Computed values

Within DD-r2SCANH with spin-orbit coupling, Zr2SeS5 (Pm) is found to have a calculated bandgap of 2.0 eV. Within HSE06, Al2Ag2SeS3 (C2) is found to have a calculated bandgap of 3.0 eV. In the lab, AlF3 (R-3c) shows a band gap of 11.0 eV (approximate value). alpha-aluminum fluoride (R-3c) was studied in DD-RSH-CAM, where its calculated bandgap equals 15.5 eV. Ga3AgAs2Se2 (P-4m2) was studied in G0W0 with spin-orbit coupling, where its calculated bandgap equals 0.9 eV. HoCoSn (Pnma) was studied in r2SCAN (remark: 4f levels left out), where its calculated bandgap equals 0.0 eV. Within HSE06, GaSiS3 (P-31m) is found to have a calculated bandgap of 2.2 eV. Within HSE06, CaAsP2 (P-1) is found to have a calculated bandgap of 0.0 eV. Within HSE06, ZnHg2S3 (Cc) is found to have a calculated bandgap of 1.2 eV. AgMgEr (P-62m) was studied in r2SCAN (remark: 4f levels left out), where its calculated bandgap equals 0.0 eV. monoclinic lithium stannate (C2/c) was studied in HSE06, where its calculated bandgap equals 5.1 eV. Ga7InAs8 (F-43m) was studied in DD-RSH-CAM with spin-orbit coupling, where its calculated bandgap equals 1.1 eV. InMg2SbN4 (Pc) was studied in G0W0 with spin-orbit coupling, where its calculated bandgap equals 2.6 eV. Within r2SCAN, SnAs4O12 (Pbcn) is found to have a calculated bandgap of 3.0 eV. Within r2SCAN, RuCa3NaO6 (R-3c) is found to have a calculated bandgap of 1.5 eV. MgCu2GeSe4 (I-42m) was studied in HSE06, where its calculated bandgap equals 1.3 eV. Within HSE06, Mg2ZnAs2 (P3m1) is found to have a calculated bandgap of 1.1 eV. Within r2SCANh, AgNO3 (R3m) is found to have a calculated bandgap of 3.1 eV. Within DD-RSH-CAM with spin-orbit coupling, Zn3MgSe4 (I-42m) is found to have a calculated bandgap of 3.2 eV. In experiments on AlN (F-43m), the band gap is 5.34 eV (zincblende). zinc blende aluminum nitride was studied in HSE06, where its calculated bandgap equals 4.6 eV. ZnBa2N2 (I4/mmm) was studied in HSE06, where its calculated bandgap equals 1.2 eV. Within HSE06, Sc4O4SeS2 (Amm2) is found to have a calculated bandgap of 2.2 eV. Experimentally, CaMoO4 (I41/a) has a band gap of 3.79 eV (tetragonal scheelite, powder, UV-vis diffuse reflectance). Within r2SCAN, scheelite-type calcium molybdate is found to have a calculated bandgap of 3.8 eV. NaCs2SbBr6 (Fm-3m) was studied in HSE06, where its calculated bandgap equals 3.2 eV. Within HSE06, Li2HgGeO4 (I-42m) is found to have a calculated bandgap of 2.5 eV. Within HSE06, Ti2Sn3O10 (Cmm2) is found to have a calculated bandgap of 3.6 eV. Within r2SCAN+rVV10, NbCu2AgSe4 (P-42m) is found to have a calculated bandgap of 1.4 eV. alphaII-vanadyl phosphate was studied in GW (G0W0 from r2SCAN), where its calculated bandgap equals 4.0 eV. Within DD-RSH-CAM with spin-orbit coupling, CuGaSiSe4 (I-4) is found to have a calculated bandgap of 3.1 eV. Measurements on MgTi2O5 (Cmcm) find a band gap of 3.4 eV (pseudobrookite). Within HSE06, pseudobrookite-type magnesium dititanate is found to have a calculated bandgap of 4.5 eV. Within r2SCAN, Er3B5O12 (Pmna) (remark: 4f levels left out) is found to have a calculated bandgap of 5.9 eV. Within r2SCAN+rVV10, Sn4Mn (I4/mmm) is found to have a calculated bandgap of 0.0 eV. Ti10ZrHf (P-6m2) was studied in r2SCAN, where its calculated bandgap equals 0.0 eV.